First-principles data

Compound  Space group  experimental value  Functional  Calculated smallest direct gap [eV]
rhombohedral KNbO3  R3m  -  DFT-HSE06  4.617
ZnCdSSe  Pmc21  Cd0.5Zn0.5S0.5Se0.5 (wurtzite, P63mc): band gap = 2.45 eV (film, 300 K, optical transmission)  DFT-r2SCAN  1.718
CuHg2BSe4  I-4  -  SOGGA11-X  2.438
In6AlP7  R3m  -  DFT-HSE06  1.608